NaAgCuF4 (Pc, #7) by PBE+D3 (remark: doubtful: it includes the strain energy of another functional's geometry) -> enthalpy of formation -1.7 eV atom⁻¹
CsCl-type TlI by PET-OMAD-S (machine-learned potential) (remark: doubtful: it includes the strain energy of another functional's geometry) -> enthalpy of formation -0.7 eV atom⁻¹; vs measured: TlI (Cmcm): formation enthalpy -31.1 kcal/mol (298 K)
Na2CoAlO4 (C2/m, #12) by PBE (remark: doubtful: it includes the strain energy of another functional's geometry) -> enthalpy of formation -1.9 eV atom⁻¹
Zr2SiGeO8 (Pmmm, #47) by PBEsol -> enthalpy of formation -2.7 eV atom⁻¹
beta-HGaO2 by r2SCAN -> enthalpy of formation -1.7 eV atom⁻¹; vs measured: HGaO2 (Pnma): formation enthalpy -705.1 kJ/mol (powder, from solubility measurements and heat-capacity entropy)
W3ZrS6Se2 (Imm2, #44) by rev-vdW-DF2 -> enthalpy of formation -1.0 eV atom⁻¹
HfTi2N3 (P-3m1, #164) by PET-OMAD-S (machine-learned potential) -> enthalpy of formation -1.9 eV atom⁻¹
KSrWNbO6 (F-43m, #216) by PBE -> enthalpy of formation -2.5 eV atom⁻¹
CuScNF (P3m1, #156) by PBEsol -> enthalpy of formation -1.5 eV atom⁻¹
Na6ZnGa2 (C2/m, #12) by PBE -> enthalpy of formation 0.0 eV atom⁻¹
In2GaAlAs4 (P-42m, #111) by PBE -> enthalpy of formation -0.3 eV atom⁻¹
Hf2TiN2 (R3m, #160) by RPBE (remark: doubtful: it includes the strain energy of another functional's geometry) -> enthalpy of formation -1.3 eV atom⁻¹